First-principles data

rock-salt KCl (Fm-3m), on the r2SCAN+D4 structure by r2SCAN (remark: of the electrons alone, at long wavelengths) → index of refraction 1.50, double refraction 0.000 [measured: refractive index = 1.49 (at 1064 nm)]
wolframite indium niobate by AM05 → volume per atom 12.1 Å³ per atom [measured: volume = 11.96 Å³/atom (diffraction)]
rock-salt RbF (Fm-3m) by LAK → heat of formation -2.97 eV atom⁻¹ [measured: formation enthalpy = -549 kJ/mol (298 K)]
stibnite antimony sulfide by PBE+D3 → ε(0) 74.8 [measured: static permittivity = 180 (stibnite, along c, 298 K, eps33, at 1 kHz)]
InSb2Se4Br (C2/m) by vdW-DF2 → cell parameter a 21.891 Å, b-axis length 4.218 Å, c-axis length 12.591 Å, β 118.41 deg [measured: a = 20.772, b = 4.002, c = 11.939 Å (293 K, X-ray diffraction, on the paper's own axes)]
barium nickel fluoride (Cmc2_1) by BLYP (remark: of the electrons alone, at long wavelengths) → index of refraction 1.71, double refraction 0.203
L12 ScPt3 by AM05 → heat of formation -1.05 eV atom⁻¹ [measured: formation enthalpy = -380 kJ/mol]
alamosite (lead metasilicate) by r2SCAN → cell parameter a 11.251 Å, b-axis length 7.059 Å, c-axis length 13.023 Å, β 119.75 deg [measured: a = 11.195, b = 7.037 Å (single crystal, single-crystal X-ray diffraction, on the paper's own axes)]